First-principles data

PBEsol gives trigonal TaGeSi (P3<sub>2</sub>12) a volume per atom of 15 Å³/atom.
PBE gives orthorhombic ordered Sn<sub>0.5</sub>Ge<sub>0.5</sub>O<sub>2</sub> (Pmn2<sub>1</sub>) ((010) plane strained biaxially by +2%, remaining dimensions unchanged) an avg. in-plane stress (+ = tension) of 8.267 GPa.
PBE gives Ag2Bi (R-3m) (on the lattice of Ag2In) a computed E<sub>g</sub> of 0.0 eV.
GFN1-xTB (tight binding) predicts that orthorhombic Sn<sub>2</sub>PbSi<sub>5</sub> (tin lead silicide) (Cmm2) has a volume per atom of 26 Å³/atom.
PBE gives orthorhombic ordered Zn<sub>0.5</sub>Hg<sub>0.5</sub>Se<sub>0.5</sub>Te<sub>0.5</sub> (Pmm2) ((100) plane strained biaxially by +1%, remaining dimensions unchanged) a softest optical mode frequency at q = 0 (negative if unstable) of 33.50 1/cm.
PBEsol predicts that trigonal Mn<sub>2</sub>PCl (P3m1) (spin-polarized, FM) has an electronic DOS in a window of about ±0.2 eV centered on the Fermi energy of 0.700 states/eV per atom, an average band velocity magnitude at E<sub>F</sub> of 1.399 10⁵ m/s, a spin polarisation in the vicinity of the Fermi level of -77.22 % and a maximum local spin moment of 3.587 μB.
PET-OMAD-S+D3(BJ) (machine-learned potential) gives orthorhombic BiInO<sub>3</sub> (bismuth indium oxide) (Pnma) (ε<sub>biax</sub> = +3% in the (001) plane) a volume per atom of 14 Å³/atom. When unstrained BiInO3 (Pnma) is measured, the volume is 13.99 Å³/atom (diffraction).
MACE-MPA-0 (machine-learned potential) predicts that monoclinic MnCoB<sub>2</sub> (manganese cobalt boride) (P2<sub>1</sub>/m) has a G<sub>VRH</sub> of 172.1 GPa and an E<sub>VRH</sub> of 416.9 GPa.
GW (G₀W₀@PBE) gives rock-salt PbTe (Fm-3m) (at 1.5 GPa) a computed direct gap E<sub>g</sub>,dir of 0.836 eV. Experimentally, PbTe (rocksalt, Fm-3m) at ambient pressure has a smallest direct gap of 0.32 eV (300 K).
SevenNet-0 (machine-learned potential) gives monoclinic BiMnS<sub>2</sub>Cl (C2/m) (remark: without LO-TO splitting) a highest-frequency Γ mode without LO–TO splitting of 274 1/cm.
GLLB-SC predicts that SiO2 (P6222) (+1.6% biaxial strain in the (10-10) plane, other dimensions held) (remark: doubtful) has a hole conductivity effective mass (directional harmonic mean) of 3.678 m_0.
GFN1-xTB (tight binding) predicts that orthorhombic ordered Si<sub>0.5</sub>Ge<sub>0.5</sub> (Imm2) has a softest optical mode frequency at q = 0 (negative if unstable) of 54.35 1/cm.
PBEsol gives tetragonal Fe<sub>3</sub>Co<sub>3</sub>Mg<sub>2</sub>C<sub>2</sub> (iron cobalt magnesium carbide) (P4mm) (+0.5% strain applied along the [110] axis) an a-axis lattice constant of 3.757 Å, a c lattice constant of 7.508 Å, a density ρ of 6.533 g/cm^3, a mean nearest-neighbour (NN) spacing of 2.024 Å, a d<sub>min</sub>(Co–first shell) of 1.868 Å and a distance from Co to its farthest first-shell neighbor of 1.881 Å.
revPBE+D3(BJ) predicts that a nanosheet of CdBr<sub>2</sub> (cadmium bromide) has an ionization potential (IP) of 7.1 eV.
CHGNet 0.3.0 (machine-learned potential) predicts that monoclinic La<sub>2</sub>ScLuO<sub>6</sub> (lanthanum scandium lutetium oxide) (Pm) (-1% strain applied along the [001] axis) has a volume per atom of 15 Å³/atom.
PBE0@PBE predicts that a sheet of WSe2 has a conduction band minimum below the vacuum level of 3.0 eV.